Computed values

compound	space group	system	measured	functional	remark	result
CdF2	-	sheet, +1.6% uniaxial strain along a shortest lattice vector	-	PBEsol	-	CBM effective mass 0.56 m_0
CsSnI₂Br perovskite	P4/mmm	uniaxial strain ε = +2% along [100]	CsSnI2Br (alloy, Pm-3m): band gap 1.37 eV (film, optical absorption onset)	PBEsol	doubtful: the gap is so narrow that the bands may be crossed or inverted	calculated direct band gap 0.074 eV